DFT results

Experiment gives Rb2SiH6 (Fm-3m) a highest zone-centre phonon of 1742 cm⁻¹ (powder, Raman).
Q: What does r2SCAN meta-GGA give for Rb$_{2}$SiH$_{6}$ (Fm$\bar{3}$m, no. 225) (remark: without LO-TO splitting)?
A: The highest phonon wavenumber at q = 0 (without LO–TO splitting) is 1807 1/cm.

Q: What does HSE06 hybrid DFT give for HfZrV$_{10}$ (C2/m, no. 12) (+0.8% biaxial strain in the (001) plane)?
A: The density of states within about 0.4 eV of the Fermi energy is 1.125 states/eV per atom, the strain-induced change in total energy is 1.313 meV atom⁻¹ and the average in-plane stress (σ$_{xx}$ + σ$_{yy}$)/2 (tensile > 0) is 1.693 GPa.

Q: What does PET-OMat-S (machine-learned potential) give for CrRu$_{5}$ (Cmmm, no. 65)?
A: The mean atomic volume is 13.5 Å3/atom.

Q: What does PBE0+SOC give for PbSn$_{2}$Te$_{2}$Se (C2, no. 5) (remark: doubtful: it includes the strain energy of another functional's geometry)?
A: The excess enthalpy over a mechanical mixture of Immm PbSn$_{2}$Te$_{3}$ and Immm PbSn$_{2}$Se$_{3}$ is -11.85 meV atom⁻¹.

Task: estimate the DFT-LDA result for ScHfMo$_{4}$ (F$\bar{4}$3m, no. 216) (at 2.5 GPa).
Answer: mean atomic volume 16.9 Å3/atom

Q: What does PET-OMat-S (machine-learned potential) give for BaNi$_{2}$Cd (R$\bar{3}$m, no. 166)?
A: The single-crystal elastic constant C44 is 11.52 GPa, the ν$_{H}$ is 0.344, the isotropic aggregate V$_{P}$ is 3.461 km s⁻¹, the transverse wave speed c$_{T}$ in a polycrystalline solid is 1.688 km s⁻¹ and the Debye characteristic temperature from elastic data is 196.9 K.

Q: What does r2SCAN meta-GGA give for Sc$_{6}$AlFeO$_{2}$ (Fm$\bar{3}$m, no. 225)?
A: The mean atomic volume is 16.7 Å3/atom.

Q: What does DFT (PBEsol) give for LiO$_{2}$Cl (Cmcm, no. 63)?
A: The Debye characteristic temperature from elastic data is 338.6 K.

Task: estimate the r2SCAN50 result for NaCaSb (F$\bar{4}$3m, no. 216).
Answer: calculated smallest valence-to-conduction band gap at the same k-point 4.399 eV

Task: estimate the DFT (PBEsol) result for GeSiO$_{4}$ (Cmmm, no. 65).
Answer: mean atomic volume 8.7 Å3/atom

Task: estimate the MS0 result for titanium arsenide (P6$_{3}$/mmc, no. 194).
Answer: density of states within about 0.2 eV of the Fermi energy 0.428 states/eV per atom

Task: estimate the r2SCAN meta-GGA result for Ba$_{2}$ReH$_{7}$ (Cm, no. 8).
Answer: minimum first-shell coordination distance d$_{min}$ of Re 1.683 Å and longest Re bond length in the first coordination shell 1.790 Å

Task: estimate the PET-MAD-S 1.6 (machine-learned potential) result for Ga$_{3}$AlBN$_{5}$ (R3m, no. 160).
Answer: incompressibility 210 GPa

Q: What does DFT (PBEsol) give for Nd$_{2}$BiO$_{2}$ (I4/mmm, no. 139)?
A: The net spin moment is 1.23 Bohr magnetons per atom.

Q: What does DFT (PBEsol) give for smithsonite (ZnCO3) (R-3c)?
A: The calculated smallest valence-to-conduction band gap at the same k-point is 4.600 eV.

Q: What does evGW@r2SCAN give for ScAlN2 (P3m1) (-1.5% uniaxial strain along [11-20])?
A: The calculated electronic band gap is 4.84 eV.

Q: What does SG4 give for MgPbCdSnTe$_{4}$ (P2/m, no. 10)?
A: The mean atomic volume is 29.1 Å3/atom.

Q: What does HSE06 hybrid DFT give for AuZn$_{5}$ (P$\bar{6}$2m, no. 189) (at 2.5 GPa)?
A: The mean atomic volume is 14.7 Å3/atom.

Experimentally, unstrained SnO2 (P42/mnm) has a band gap of 3.6 eV (bulk).
Task: estimate the RS-DDH result for rutile tin dioxide (P4$_{2}$/mnm, no. 136) (-3% biaxial strain in the (110) plane).
Answer: calculated smallest valence-to-conduction band gap at the same k-point 4.029 eV

Q: What does MACE-MPA-0 (machine-learned potential) give for PdCu$_{4}$Sb (F$\bar{4}$3m, no. 216)?
A: The isotropic aggregate V$_{P}$ is 4.037 km s⁻¹, the transverse wave speed c$_{T}$ in a polycrystalline solid is 1.858 km s⁻¹ and the Debye characteristic temperature from elastic data is 257.1 K.

Task: estimate the PET-OMAD-S (machine-learned potential) result for AlAgCu$_{4}$ (F$\bar{4}$3m, no. 216).
Answer: mean atomic volume 13.0 Å3/atom

Task: estimate the PET-MAD-S 1.6 (machine-learned potential) result for HfNbV$_{2}$C$_{4}$ (Cmmm, no. 65).
Answer: incompressibility 255 GPa

Q: What does HSE06 hybrid DFT give for FeCu$_{2}$Ga$_{4}$ (I4/mmm, no. 139) (remark: doubtful: a missing or small moment may come from starting with too little spin, or none)?
A: The mean atomic volume is 14.1 Å3/atom.

Q: What does DFT-LDA give for KTlS (P3m1, no. 156)?
A: The lowest optical-branch frequency at the BZ center (negative for an imaginary mode) is 94.25 1/cm, the average high-frequency dielectric constant is 5.976, the n$_{avg}$ (long-wavelength limit, mean over directions) is 2.445 and the n$_{e}$ − n$_{o}$ is -0.260.

Q: What does DFT (PBEsol) give for AgHg$_{2}$InS$_{4}$ (I$\bar{4}$2m, no. 121) (+1% uniaxial strain along [001]) (remark: without LO-TO splitting)?
A: The highest phonon wavenumber at q = 0 (without LO–TO splitting) is 297 1/cm.

Task: estimate the PET-MAD-S 1.6 (machine-learned potential) result for Be$_{2}$CuGaS$_{4}$ (I$\bar{4}$2m, no. 121).
Answer: Voigt–Reuss–Hill shear modulus 47.82 GPa, Hill-averaged Young's modulus 121.6 GPa, single-crystal elastic constant C11 129.2 GPa, single-crystal elastic constant C12 65.38 GPa, single-crystal elastic constant C13 69.21 GPa and single-crystal elastic constant C33 133.2 GPa

Task: estimate the DFT (PBEsol) result for Rb$_{4}$AuICl$_{2}$ (P2/m, no. 10) (remark: doubtful).
Answer: electron band mass 0.71 m_0

Q: What does HSE12 give for InGa4P2Sb3 (R3m) (remark: doubtful)?
A: The calculated electronic band gap is 0.27 eV.

Q: What does DFT (PBEsol) give for CdZn$_{3}$GeO$_{6}$ (R3m, no. 160)?
A: The ΔE$_{f}$ is -1.27 eV/atom.

Q: What does r2SCAN+rVV10 give for MnFe2ZnN (P4/mmm)?
A: The net spin moment is 1.62 Bohr magnetons per atom.

Q: What does r2SCAN meta-GGA give for InAl$_{7}$N$_{5}$As$_{3}$ (Pm, no. 6)?
A: The ρ is 4.156 g/cm3, the mean NN distance is 2.029 Å, the unit-cell parameter a is 6.056 Å, the lattice parameter b is 3.490 Å, the c is 11.31 Å and the β angle of the conventional unit cell is 90.67 degrees.

Task: estimate the SevenNet-l3i5 (machine-learned potential) result for Pb$_{3}$Ge$_{5}$ (Pmm2, no. 25).
Answer: Voigt–Reuss–Hill shear modulus 10.26 GPa, Hill-averaged Young's modulus 28.76 GPa, ν$_{H}$ 0.401, isotropic aggregate V$_{P}$ 3.045 km s⁻¹, transverse wave speed c$_{T}$ in a polycrystalline solid 1.236 km s⁻¹ and Debye characteristic temperature from elastic data 133.4 K